First-principles data

When NbO6PbSrTi [I-4] is calculated with LDA, the theoretical energy gap is 0.0 eV. We ran PBEsol on a free-standing 2D crystal of AsPSi2 (ε_biax = +1% in plane) and found that its ionization potential is 5.7 eV. When InSb [P4/mmm] (at 0.5 GPa) is calculated with PBEsol, the average volume per atom is 28 Å^3/atom. Experimentally, InSb (F-43m) at ambient pressure has a volume of 33.98 Å³/atom (diffraction). We ran r2SCAN on Cu3PSe4 [Pmn21] and found that its average volume per atom is 20 Å^3/atom. Measurements on it find a volume of 20.39 Å³/atom (diffraction). When Cl6Cs2InLi [R-3m] is calculated with LDA, the mh* (harmonic average over directions) is 1.332 mₑ. When S3Sn4Te [R-3m] is calculated with r2SCAN, the calculated density is 5.513 g cm⁻³, the mean nearest-neighbor separation is 2.948 Å, the cell length a is 4.215 Å, the lattice constant c is 41.02 Å and the Sn-site bond length averaged over the 6 nearest neighbours is 2.977 Å. When Mg2O5Zn3 [Imm2] is calculated with r2SCAN+D3(BJ), the theoretical minimum direct band gap is 1.950 eV. Experiment gives Zn0.6Mg0.4O (alloy, wurtzite, P63mc) an optical gap of 4.35 eV (film, 298 K, direct-gap plot, excitonic edge, barrier layer, optical transmittance). When hexagonal NNi3 ((0001)-plane biaxial strain: -1%) is calculated with PET-OMat-S (machine-learned potential), the total energy per atom referenced to zero strain is 1.556 meV per atom and the mean in-plane stress (negative in compression) is -2.557 GPa. We ran LDA on rock-salt CuI (remark: doubtful) and found that its mean density of states in a window of roughly ±0.2 eV centred on EF is 0.228 states/eV per atom. We ran EAM (force field) on CoFe3 [R-3m] (uniaxial [11-20] strain of +1%, laterally clamped) and found that its total energy per atom referenced to zero strain is 0.769 meV per atom and its uniaxial stress (+ tensile, − compressive) is 2.074 GPa. We ran LDA on S2Zr [P6_3/mmc] (remark: doubtful) and found that its mean density of states in a window of roughly ±0.2 eV centred on EF is 0.256 states/eV per atom. We ran PBEsol on Cl6Cs2PbSn [P4/m] ([110] axis strained uniaxially by -3%) and found that its average volume per atom is 33 Å^3/atom. We ran r2SCAN on AlBi2FeO6 [R3] (remark: not the ground state) and found that its cell length a is 5.483 Å, its lattice constant c is 13.64 Å, its calculated density is 8.373 g cm⁻³ and its mean nearest-neighbor separation is 1.989 Å. When BaPbZr2O6 [P4/mmm] (+3% uniaxial strain along [110], other dimensions held) is calculated with PBE, the conduction-band effective mass is 0.46 mₑ. When CdO4Sn2Zn [P4mm] is calculated with AM05, the conduction-band effective mass is 0.44 mₑ. When C5GeSi4 [Cm] ([010] axis strained uniaxially by -1.5%) is calculated with GLLB-SC, the theoretical energy gap is 2.3 eV.